Simulation summary

At the PBEsol level, Ag₂CuIn (100) (I-4m2) (4.0-Å-thick slab) shows a theoretical electronic band gap of 0.00 eV.
At the rev-vdW-DF2 level, a Mg-on-Bi substitution in BiTaSe₄ (P-6m2) (-1.5% biaxial strain in the (0001) plane, 1/4 doping) shows a DOS within ~0.4 eV of EF of 0.646 states/eV per atom.
At the PBEsol level, MoGeSi (I4mm) shows a lattice parameter along the a axis of 3.246 angstrom and a c-axis lattice parameter of 8.012 angstrom.
At the PBE level, the (11-20) surface of CoNiSi4 (R-3m) (3.7 Å film) shows an electron work function of 4.49 eV.
According to PBE+D3(BJ), a sheet of tetradymite-type Sb2SeTe2 (R-3m) (1 layer) has an ionization potential (IP) of 4.87 eV.
At the PBE level, NaNbSeS (11-20) (P-6m2) (6.8-Å-thick slab) (remark: doubtful: the gap is so narrow that the bands may be crossed or inverted) shows a theoretical electronic band gap of 0.12 eV.
At the r2SCAN+D3(BJ) level, a two-dimensional (2D) nanosheet of beta-indium monoselenide (3-layer slab) shows an electron effective mass m* of 0.16 m₀.
According to PET-OMat-S (machine-learned potential), the (111) face of diamond (carbon) (6.2 Å thick hydrogen-passivated film) has a surface energy referenced to the bulk and molecular H₂ of -1.006 J m⁻².
At the PBE level, a Ta-on-Zr substitution in ordered Hf₀.₆Zr₀.₄N (C2/m) (site fraction 1/6) (remark: doubtful) shows an energy of substitution of 1.79 eV.
At the PBE+rVV10L level, alpha-GeSe (Pnma) (remark: doubtful: it includes the strain energy of another functional's geometry) shows a ΔEf of -0.26 eV/atom. As measured, it has a formation enthalpy of -50.3 kJ/mol, or -0.261 eV/atom (298.15 K, fluorine combustion calorimetry).
According to PBE+D3(BJ), a neutral vacancy on the Mo sublattice (site 1 of 3) in ordered W₀.₂₅Mo₀.₇₅S₂ (Pmm2) (24-atom simulation cell) (remark: doubtful: the moment doesn't fit the electron count, so bands are partly filled on this k-mesh) has a M_tot per cell of 1.814 μ_B and a largest local magnetic moment (spin contribution) of 0.191 μ_B.
At the SevenNet-0 (machine-learned potential) level, the (100) surface of Na5ClBr4 (I4/mmm) (6.3 Å film) shows an E_surf of 0.30 J m⁻².
At the LDA level, Co₂NiCu₃ (P-3m1) shows a DOS within ~0.4 eV of EF of 0.923 states/eV per atom, a near-EF spin polarization of -56.40 % and a largest local magnetic moment (spin contribution) of 1.573 μ_B.
At the HSE06 level, ordered K₀.₅Na₀.₅H (110) (P4/mmm) (15.4-Å-thick slab) shows a conduction band minimum below the vacuum level of 0.63 eV.
According to PBEsol, ordered W₀.₅Mo₀.₅N (Imm2) has a DOS within ~0.2 eV of EF of 0.526 states/eV per atom and an avg. Fermi velocity vF of 5.840 10⁵ m/s.
At the PBE level, HfZrCN (P3m1) (remark: without LO-TO splitting) shows a highest Γ-point phonon frequency of 682 cm⁻¹.
At the PBE level, a slab model of the (10-10) surface of cobalt (approximately 11 Å thick) shows a DOS within ~0.2 eV of EF of 0.952 states/eV per atom, a near-EF spin polarization of -68.96 % and a largest local magnetic moment (spin contribution) of 1.803 μ_B.
At the PBE level, SrHBr (P4/nmm) shows a lattice parameter along the a axis of 4.238 angstrom, a c-axis lattice parameter of 7.442 angstrom, a mass per unit volume of 4.187 g/cm3, an average nearest-neighbor distance of 2.758 angstrom and an average bond length from Br to its 9 closest atoms of 3.303 angstrom. When it is measured, a = 4.226 Å (powder, Guinier X-ray diffraction) and the density is 4.24 g/cm³ (PbFCl type).
At the PBE level, a B-on-C substitution in V₂CN (P4/mmm) (site fraction 1/8) shows a lattice parameter along the a axis of 2.927 angstrom, a c-axis lattice parameter of 4.155 angstrom, an average nearest-neighbor distance at the 6-coordinate dopant site of 2.117 angstrom and a lattice volume change on a per-atom basis of 0.494 %.
According to LDA, CrAsSe₄ (P2/m) has a total magnetic moment per atom of 0.30 μB/atom.
At the PBE level, titanium dioxide (010) (Pnma) (7.5-Å-thick slab) shows an E_surf of 0.35 J m⁻². Measurements on TiO2 (rutile, P42/mnm) find a mean surface energy of 2.2 J/m² (anhydrous surface).
According to r²SCAN, chalcopyrite cadmium tin arsenide has a lattice parameter along the a axis of 6.157 angstrom and a c-axis lattice parameter of 12.00 angstrom. In experiments on it, a = 6.092 Å (chalcopyrite, X-ray diffraction).
According to PBE+D3(BJ), Au₂CuSn₃ (P6₃/mcm) has a DOS within ~0.4 eV of EF of 0.353 states/eV per atom.
At the r²SCAN level, CoFe (100) (Cmmm) (7.0-Å-thick slab) shows a total magnetic moment per atom of 2.39 μB/atom.